Within HSE06, SSb2Te2 (space group R3m, rhombohedral) (remark: doubtful: the k-points may have missed a band edge, or a crossing of bands) is found to have a theoretical VBM–CBM gap of 0.7 eV.
V_{Ta}^× in C3HfTa2 (space group P-3m1, trigonal) (24-atom cell) was studied in LDA, where its electronic DOS in a window of about ±0.4 eV centered on the Fermi energy equals 0.256 states/eV per atom.
Within HSE06, V_{S}^× in Ga4SSe3 (space group P3m1, trigonal) (32-atom cell) is found to have a theoretical energy gap between occupied and unoccupied states of 0.815 eV.
When AlGeMn (P4/nmm) is measured, the ordered moment is 1.4 μB (powder, for Mn, neutron diffraction). Cu2Sb-type AlGeMn was studied in PBE, where its electronic DOS in a window of about ±0.2 eV centered on the Fermi energy equals 0.509 states/eV per atom, its spin polarisation near the Fermi level equals -6.51 % and its largest single-site spin moment (m_max) equals 2.026 Bohr magnetons.
Within PBEsol, Cu8O2SSe (space group F-43m, cubic) (remark: doubtful: the cell and its end members may not have kept one structure) is found to have an enthalpy of mixing ΔH_mix from the P-43m end members Cu4OS and Cu4OSe of 8.701 meV per atom.
Ge_{Sn}^× (next to 2 Ge, 1 Si and 1 Sn) in Ge3Si3Sn2 (space group P1, triclinic) (32-atom cell) was studied in PBEsol, where its average outward breathing displacement of the defect's nearest neighbours equals -0.132 Å and its maximum host-atom displacement equals 0.135 Å.
Within HSEsol, a (11-20)-oriented AlAsIn2P2 surface (space group P3m1, trigonal) (6.1 Å film) is found to have an ionization energy of 5.7 eV.
A sheet of rhombohedral Sb2Se3 (space group R-3m) (2 layers) was studied in r2SCAN+D3(BJ), where its average nearest-neighbour interatomic distance equals 2.827 Å, its thickness excluding van der Waals radii equals 16.53 Å and its mean spacing of neighbouring layers equals 9.683 Å.
Within PBE, La substituting for Sr in SrPd2As2 (space group I4/mmm) (1 in 5) is found to have an electronic DOS in a window of about ±0.4 eV centered on the Fermi energy of 0.417 states/eV per atom.
Within PW91, O4RuW (space group Cmmm, orthorhombic) is found to have an electronic DOS in a window of about ±0.2 eV centered on the Fermi energy of 0.507 states/eV per atom.
Within PBE, GaN4Sc3 (space group I4/mmm, tetragonal) is found to have a cell length a of 4.480 Å, a cell length c of 8.883 Å, a theoretical density of 4.855 g/cc, an average nearest-neighbour interatomic distance of 2.218 Å and a minimum distance between any two atoms of 2.208 Å.
Within PBEsol, a 2D sheet of Al2Ga2SSeTe2 is found to have a cell length a of 3.871 Å, a lattice constant b of 6.658 Å, an average nearest-neighbour interatomic distance of 2.457 Å, a thickness excluding van der Waals radii of 5.166 Å, an average bond length from Ga to its 4 closest atoms of 2.546 Å and an average bond length from Al to its 4 closest atoms of 2.509 Å.
WMoN2 (space group P3m1) was studied in PET-MAD-S 1.6 (machine-learned potential), where its c44 equals 168.0 GPa.
a (010)-oriented Cd4S2SeTe surface (space group Cm, monoclinic) (10.7 Å film) was studied in PET-OMat-S+D3(BJ) (machine-learned potential), where its γ_surf equals 0.4 J/m2.
GeN8Si4Zr (space group F-43m, cubic) was studied in GFN1-xTB (tight binding), where its mean atomic volume equals 10 Å³/atom.
Experiment gives bulk BrTl (CsCl type, Pm-3m) a band gap of 2.68 eV (indirect). a (001)-oriented rocksalt BrTl surface (space group Fm-3m, cubic) (16.9 Å film) was studied in PBE0@PBE, where its theoretical VBM–CBM gap equals 4.0 eV.